{"compound": "Al₂Mg₃Se₆", "space_group": "R3, No. 146", "method": "r2SCAN meta-GGA", "shear modulus [GPa]": 17, "Young's modulus [GPa]": 45}
{"compound": "perovskite calcium ferrate(IV)", "space_group": "Pnma, No. 62", "method": "r2SCAN meta-GGA", "shear modulus [GPa]": 89, "Young's modulus [GPa]": 229}
{"compound": "Rh₃V₁₃", "space_group": "Pm3̄m, No. 221", "method": "r2SCAN meta-GGA", "shear modulus [GPa]": 83, "Young's modulus [GPa]": 223}
{"compound": "Li₅Mn₃O₁₀Ti₂", "space_group": "P1̄, No. 2", "method": "r2SCAN+U", "shear modulus [GPa]": 59, "Young's modulus [GPa]": 149}
{"compound": "GeSi₇", "space_group": "R3m, No. 160", "method": "r2SCAN meta-GGA", "shear modulus [GPa]": 67, "Young's modulus [GPa]": 163}
{"compound": "B₆C₃Th₂Y", "space_group": "P6/mmm, No. 191", "method": "r2SCAN meta-GGA", "shear modulus [GPa]": 137, "Young's modulus [GPa]": 328}
{"compound": "defect chalcopyrite ZnGa2Te4", "space_group": "I-4", "method": "r2SCAN+rVV10", "shear modulus [GPa]": 23, "Young's modulus [GPa]": 58}
{"compound": "Ba₄Nb₂O₉", "space_group": "P6₃/m, No. 176", "method": "r2SCAN meta-GGA", "shear modulus [GPa]": 33, "Young's modulus [GPa]": 88}
{"compound": "magnesium aluminum oxide spinel", "space_group": "Fd3̄m, No. 227", "method": "r2SCAN+rVV10", "shear modulus [GPa]": 107, "Young's modulus [GPa]": 272, "experiment": "shear modulus = 107.8 GPa (293 K, resonant sphere technique), Young's modulus = 237.9 GPa (spinel, ceramic, about 5% porosity)"}
{"compound": "Ge2TeSe", "space_group": "R-3m", "method": "r2SCAN meta-GGA", "shear modulus [GPa]": 46.7, "Young's modulus [GPa]": 110}
{"compound": "AlCu₂S₃", "space_group": "Cc, No. 9", "method": "r2SCAN meta-GGA", "shear modulus [GPa]": 30, "Young's modulus [GPa]": 80}
{"compound": "CIrV₂", "space_group": "P6₃/mmc, No. 194", "method": "r2SCAN meta-GGA", "shear modulus [GPa]": 160, "Young's modulus [GPa]": 405}
{"compound": "B₆Fe₂₀Mg₃", "space_group": "Fm3̄m, No. 225", "method": "r2SCAN meta-GGA", "shear modulus [GPa]": 92, "Young's modulus [GPa]": 235}
{"compound": "InLa₂", "space_group": "P6̄m2, No. 187", "method": "r2SCAN meta-GGA", "shear modulus [GPa]": 20, "Young's modulus [GPa]": 51}
{"compound": "AgSn₂Te₃", "space_group": "P3̄m1, No. 164", "method": "r2SCAN meta-GGA", "shear modulus [GPa]": 18, "Young's modulus [GPa]": 49}
{"compound": "Cu₅Na₂O₁₄Si₄", "space_group": "P1̄, No. 2", "method": "r2SCAN+U", "shear modulus [GPa]": 42, "Young's modulus [GPa]": 104}
{"compound": "YCoNi", "space_group": "Imma", "method": "r2SCAN meta-GGA", "shear modulus [GPa]": 35, "Young's modulus [GPa]": 96}
{"compound": "H₃LiPd", "space_group": "Pm3̄m, No. 221", "method": "r2SCAN meta-GGA", "shear modulus [GPa]": 42, "Young's modulus [GPa]": 109}
{"compound": "chalcopyrite BeGeP₂", "method": "r2SCAN+rVV10", "shear modulus [GPa]": 71, "Young's modulus [GPa]": 170}
{"compound": "Mg(BF4)F", "space_group": "C2/c", "method": "r2SCAN meta-GGA", "shear modulus [GPa]": 25, "Young's modulus [GPa]": 60}
{"compound": "CuAl8", "space_group": "I4/mmm", "method": "r2SCAN meta-GGA", "shear modulus [GPa]": 43, "Young's modulus [GPa]": 113}
{"compound": "double perovskite Ba₂MnMoO₆", "method": "r2SCAN meta-GGA", "shear modulus [GPa]": 67, "Young's modulus [GPa]": 173}
{"compound": "AgSbTe", "space_group": "Pnma, No. 62", "method": "r2SCAN+rVV10", "shear modulus [GPa]": 10, "Young's modulus [GPa]": 27}
{"compound": "alpha-germanium monotelluride", "method": "r2SCAN meta-GGA", "shear modulus [GPa]": 24, "Young's modulus [GPa]": 57, "experiment": "shear modulus = 20 GPa (resonant ultrasound spectroscopy at room temperature), Young's modulus = 50.9 GPa (resonant ultrasound spectroscopy at room temperature)"}